## ScZrIrAg (#216)
HSE06 results
calculated band gap: 0.00 eV

## BaCu (#166)
PBEsol results
calculated band gap: 0.00 eV

## NiCl2 (#186), two-dimensional structure, 1-layer
GW (G0W0@r²SCAN) results
calculated band gap: 5.62 eV
observed: bulk NiCl2 (phase not stated): band gap 4.7 eV (charge-transfer gap)

## Ti4NiZn (#123)
HSE06 results
calculated band gap: 0.00 eV

## Rh6Zn5B (Immm)
HSE06 results
calculated band gap: 0.00 eV

## LuNi4Cd (#216)
BEEF-vdW results
calculated band gap: 0.00 eV

## AuSn (Pnma), (001) surface, 11.1 Å film
HSEsol results
calculated band gap: 0.00 eV
observed: bulk AuSn (B8_1, P63/mmc): band gap 0 eV (a metal, no gap)

## Y5Te (#123), (110) surface plane, 13.4 Å thick film
N12 results
calculated band gap: 0.00 eV

## RbNaSe (P4/nmm), (100) surface, 4.8 Å film
HSEsol results
calculated band gap: 2.21 eV

## Nb4O5 (P42/nmc), (001) surface, 4.8 Å film
r²SCAN+SOC results
calculated band gap: 0.00 eV

## YRuSb2 (#129)
HSE12s results
calculated band gap: 0.00 eV

## Mg6CuZn (#139), (100) surface plane, 6.6 Å thick film
r2SCAN results
calculated band gap: 0.00 eV

## MgPd2As (#62)
HSE06 results
calculated band gap: 0.00 eV

## CaAgSb (#62), (010) surface plane, 6.8 Å thick film
HSE12 results
calculated band gap: 1.05 eV

## ScAl5N6 (#157), (10-10) surface plane, 9.6 Å thick film
r2SCAN results
calculated band gap: 3.44 eV

## Co3PtPd2 (#12), (100) surface plane, 21.9 Å thick film
r²SCAN+rVV10 results
calculated band gap: 0.00 eV

## CdAl4Sb3AsSe (#6)
HSE06 results
calculated band gap: 1.22 eV

## ScHfN (#156), (11-20) surface plane, 8.0 Å thick film
HISS results
calculated band gap: 0.00 eV

## TlCO2H (Pnna), (001) surface, 5.8 Å film
HSE06 results
calculated band gap: 4.03 eV

## Hf2NbC3 (#139), (001) surface plane, 13.6 Å thick film
HSE06 results
calculated band gap: 0.00 eV

## Cs3Rb2CuSb2 (R-3m), (11-20) surface, 12.5 Å film
WC results
calculated band gap: 0.38 eV

## Sn7GeTe8 (#8)
HSE06 results
calculated band gap: 0.33 eV

## Mo2AsS2 (#11)
HSE06 results
calculated band gap: 0.00 eV

## Ag2Cu7Al3 (#44), (010) surface plane, 11.1 Å thick film
r2SCAN results
calculated band gap: 0.00 eV

## Mg2Si (#129)
sX-LDA results
calculated band gap: 0.00 eV
observed: Mg2Si (Fm-3m): band gap 0.78 eV (optical indirect gap)

## Zr3O (P6322), (11-20) surface, 8.4 Å film
PBEsol results
calculated band gap: 0.00 eV

## HfZr2MoC4 (R3m), (11-20) surface, 8.1 Å film
r2SCAN results
calculated band gap: 0.00 eV

## Co5Ga6 (#71)
PBEsol results
calculated band gap: 0.00 eV

## Zn5S2SeTe2 (#160)
PBEsol results
calculated band gap: 0.33 eV

## Cr2Pt6B, (111) film, about 14 Å thick (on the ordered crystal's own axes), with Mo for the outermost Cr
HSE12 results
calculated band gap: 0.00 eV

## TiCu2 (#194), (10-10) surface plane, 4.2 Å thick film
PBEsol+DMFT results
calculated band gap: 0.00 eV

## Zr4CN3 (P4/mmm), (110) surface, 11.5 Å film
MVS results
calculated band gap: 0.00 eV